Computed values

crystal; symmetry; theory; result; lab value
GeTe; Imm2; optB86b-vdW; volume 27.2 Å³/atom; GeTe (Fm-3m): volume 26.81 Å³/atom (diffraction)
SrPtSe2; No. 127; hybrid DFT (HSE06); calculated least direct gap 2.22 eV; -
C14 Laves phase URe2; -; DFT (r2SCAN); volume 18.1 Å³/atom; volume 18.24 Å³/atom (diffraction)
K2Zn3O4; C2/c; DFT (r2SCAN); "density 4.30 g/cm³; energy above competing phases -17 meV/atom; cohesive energy 3.53 eV/atom"; -
PbGeS2; No. 166; DFT (r2SCAN); energy of formation -0.37 eV/atom; -
Li2ScP2; No. 164; DFT (r2SCAN); "density 2.33 g/cm³; cohesive energy 3.76 eV/atom; states at Fermi level 0.358 per eV per atom"; -
YSbO2I2; No. 8; optB86b-vdW; volume 23.5 Å³/atom; -
BaMg2PdH8; No. 164; r2SCAN+rVV10, from the optical spectrum; plasma energy of the free electrons 2.87 eV; -